Computed values

Ir2Ni (P-3m1), -1.5% biaxial strain in the (11-20) plane
functional: HSE06
calculated band gap: 0.00 eV

CH6N4O4 (P2_1/c, monoclinic), at 8 GPa
functional: PBEsol+D3
hole mass (harmonic mean over directions): 2.061 m_e

ZrFeCo4 (F-43m, cubic)
functional: CHGNet 0.3.0 (machine-learned potential)
volume: 12.8 Å³ per atom

Fe3Ir2Ni5 (P3m1, trigonal), -1.5% uniaxial deformation along [0001]
functional: PBEsol
lattice constant a: 2.584 Å
lattice constant c: 19.86 Å
density: 12.22 g/cm³
mean distance to the nearest neighbour: 2.454 Å
shortest distance from Ni to its first shell of neighbours: 2.413 Å
longest distance from Ni to its first shell of neighbours: 2.584 Å

BaPAs (P2_1/m, monoclinic)
functional: LDA
remark: doubtful: it includes the strain energy of another functional's geometry
energy of formation: -0.78 eV per atom

Mo2Ru7Co3 (Pm, monoclinic)
functional: SevenNet-0 (machine-learned potential)
energy of formation: 0.06 eV per atom

Cu4ZrS4 (I-42m, tetragonal)
functional: SevenNet-0 (machine-learned potential)
bulk modulus: 78 GPa

BaZrF6 (Fm-3m, cubic), -2.25% biaxial strain parallel to (110)
functional: PET-OMAD-S (machine-learned potential)
volume: 23.7 Å³ per atom
measured: unstrained BaZrF6 (Cmme): volume 15.02 Å³/atom (293 K, diffraction)

MoPt3 (Pmmm, orthorhombic)
functional: MEAM (force field)
shear modulus (Hill average): 68.33 GPa
Young's modulus (Hill average): 189.6 GPa
energy relative to the Pmmn structure: 30.16 meV/atom
Poisson's ratio (Hill average): 0.388
longitudinal speed of sound in a polycrystal: 4.430 km/s
transverse speed of sound in a polycrystal: 1.897 km/s

Sr (Im-3m), +0.75% biaxial strain in the (111) plane
functional: optB88-vdW
volume: 52.2 Å³ per atom
measured: unstrained Sr (Fm-3m): volume 56.32 Å³/atom (diffraction)

CrFe2ZnN (P4/mmm, tetragonal)
functional: r2SCAN
density of states within about 0.2 eV of the Fermi level: 0.747 states/eV per atom
spin polarisation near the Fermi level: -45.07 %
largest spin moment on one atom: 2.241 μB

LaMnSb2 (P4/nmm, tetragonal)
functional: PET-OMat-S (machine-learned potential)
remark: without LO-TO splitting
top optical phonon: 182 cm⁻¹

Sc6ZnAl5 (Cmmm, orthorhombic)
functional: PET-OMat-S (machine-learned potential)
remark: without LO-TO splitting
top optical phonon: 322 cm⁻¹

YCu4Al2 (I4/mmm), -2.4% biaxial strain in the (001) plane
functional: r2SCAN
strain normal to the (001) plane: 1.089 %

Ni8Al (I4/mmm)
functional: PET-OMat-S (machine-learned potential)
elastic constant C44: 124.1 GPa
Poisson's ratio (Hill average): 0.307
longitudinal speed of sound in a polycrystal: 6.110 km/s
transverse speed of sound in a polycrystal: 3.224 km/s
elastic Debye temperature: 483.3 K

ordered YSe0.25S0.75 (Cmmm, orthorhombic)
functional: PET-OMAD-S (machine-learned potential)
volume: 21.0 Å³ per atom

TiGa7 (Fm-3m, cubic), -0.5% biaxial strain parallel to (001)
functional: MS-B86bl
density of states within about 0.2 eV of the Fermi level: 0.510 states/eV per atom

SiSb3 (R-3m, rhombohedral)
functional: PET-MAD-S 1.6 (machine-learned potential)
volume: 28.7 Å³ per atom

GeSi5 (C222, orthorhombic), under biaxial strain of +3% in the (001) plane, other dimensions fixed
functional: rSCAN
hole mass (harmonic mean over directions): 0.192 m_e
energy relative to the unstrained cell: 23.83 meV/atom
mean in-plane stress, positive in tension: 5.814 GPa

NbNiGe (Pnma, orthorhombic), +2% biaxial strain parallel to (001)
functional: PBEsol
volume: 14.2 Å³ per atom

Hg7S3Te4 (R3m)
functional: r2SCAN
volume: 31.4 Å³ per atom

ScGa2Al2 (I4/mmm, tetragonal)
functional: r2SCAN
calculated band gap: 0.00 eV

SnCd2STe2 (C2/m, monoclinic)
functional: r2SCAN
volume: 27.0 Å³ per atom

C13H11Br2N2Sb (Cm, monoclinic), +0.8% biaxial strain parallel to (001)
functional: r2SCAN
volume: 13.2 Å³ per atom
measured: unstrained C13H11Br2N2Sb (Cm): volume 12.23 Å³/atom (120 K, diffraction)